formula & space group & experiment & method & result \\
\hline
cubic strontium fluoride & Fm-3m & - & DD-r²SCANH with spin-orbit coupling & theoretical band-gap energy 12.42 eV \\
BaAu2SnSe4 & I222 & - & r²SCAN & high-frequency dielectric constant ε∞ (r2SCAN) 7.45 \\
Rb3VO4 (rubidium orthovanadate) & P-42_1c & - & r²SCAN & magnetic moment 0.00 μB/atom \\
MgZrSe2 & P6_3/mmc & - & r²SCAN & incompressibility 90 GPa \\
Ti6BAs2 & P-62m & - & r²SCAN & theoretical band-gap energy 0.00 eV \\
Sr3V2H2O5 & Immm & - & r²SCAN linear response, mean field & Néel temperature in the mean-field approximation (linear response) 578 K \\
Fe3O2(BO3) ludwigite & Pbam & - & r²SCAN+U & shear modulus 60 GPa; tensile modulus 161 GPa \\
SrLaVO4 & I4mm & - & r²SCAN & highest magnetic moment on any atom 1.36 μB; volume magnetization μ0M 0.00 T; modulus of the electron spin polarization P(EF) 0.0 % \\
MnI2 (manganese(II) iodide) & Pnma & - & r²SCAN+U+rVV10 & maximal altermagnetic spin-splitting energy 0.23 eV; avg. altermagnetic splitting ΔE_avg 0.016 eV; energy gain of the most stable altermagnetic configuration over the lowest non-altermagnetic one 1.2 meV per magnetic atom \\
ordered KI0.5Br1.5 & R-3m & - & r²SCAN & ΔHf -1.33 eV/atom \\
CoF2 (cobalt(II) fluoride) & P-3m1 & CoF2 (P42/mnm): ordered moment 2.57 μB (for Co, at a low temperature) & r²SCAN+U & highest magnetic moment on any atom 2.66 μB; volume magnetization μ0M 0.50 T; energy advantage of parallel spin alignment over the best alternative arrangement -12 meV per magnetic atom \\
Zr2AlGe2 & Pmmn & - & r²SCAN & mean atomic volume 18.5 Å^3/atom \\
tetragonal perovskite rubidium cadmium chloride & - & RbCdCl3 (Pnma): volume 26.90 Å³/atom (diffraction) & r²SCAN & mean atomic volume 27.9 Å^3/atom \\
Ba3CrTaO7 & I4mm & - & the learned potential PET-OMATPES, at its own relaxed structure and not DFT's & volume after relaxation with a machine learning potential 14.70 Å^3/atom; MLIP formation energy (MLIP-relaxed structures) -3.075 eV/atom; MLIP energy above competing phases (MLIP-relaxed structures) 21 meV/atom \\
CeAu4Bi & P63mc & - & r²SCAN & ΔHf -0.46 eV/atom \\
LiFe2RuO6 & R3 & - & r²SCAN+rVV10 & highest magnetic moment on any atom 3.75 μB; volume magnetization μ0M 0.35 T \\